Calculated properties

When Be₃Se₅TeZn₃ (P3m1, no. 156) is calculated with evGW@r2SCAN, the calculated band gap is 3.49 eV. We ran AM05 on STe₃Zn₄ (I4̄2m, no. 121) and found that its calculated band gap is 1.28 eV. We ran r²SCAN on Sc2CdGa (Fm-3m) and found that its calculated band gap is 0.00 eV. When two-layer pseudowollastonite (monocalcium silicate) (C2/c, no. 15) is calculated with HSE06, the calculated band gap is 6.56 eV. When BaSrS2O6 (R-3) is calculated with HISS, the calculated band gap is 6.75 eV. We ran WC on F₆HgMgNa₂ (R3, no. 146) (+1% [11̄00] uniaxial strain) and found that its calculated band gap is 2.97 eV. When Al₄As₇In₄N (R3m, no. 160) (at 2 gigapascals) is calculated with PBEsol, the calculated band gap is 0.00 eV. When MgCd2Zn2Se5 (Imm2) is calculated with WC, the calculated band gap is 1.08 eV. When Rb2LiIrBr6 (P-3m1) (-2.4% biaxial strain in the (11-20) plane) is calculated with rev-vdW-DF2, the calculated band gap is 1.37 eV. When TiWZn₄ (F4̄3m, no. 216) is calculated with HSE06, the calculated band gap is 0.00 eV. In experiments on Bi2Ti4O11 (monoclinic, C2/c), the optical gap is 3.24 eV (powder, UV-Vis diffuse reflectance). We ran LDA+U on beta-bismuth tetratitanate and found that its calculated band gap is 2.45 eV. Measurements on unstrained VSi2 (P6222) find a band gap of 0 eV (a metal, no gap). When VSi2 (Fddd) (on the lattice of TiSi2) is calculated with HSE06, the calculated band gap is 0.00 eV. We ran SOGGA on BaBrIO₄ (Aea2, no. 41) and found that its calculated band gap is 1.29 eV. We ran HSE06 on 9R-barium metasilicate ((112̄0) plane strained biaxially by +1.2%) and found that its calculated band gap is 5.14 eV. In experiments on AlPO4 (phase not stated), the optical gap is 8.1 eV. We ran LDA on CrVO4-type aluminium orthophosphate and found that its calculated band gap is 5.27 eV. When unstrained NiMoO4 (P2/c) is measured, the band gap is 1.7 eV (polycrystal, 295 K, optical reflectance edge). When wolframite-type NiMoO4 (P2/c) (-2% biaxial strain in the (010) plane) is calculated with HSE12s (remark: not the ground state), the calculated band gap is 3.75 eV.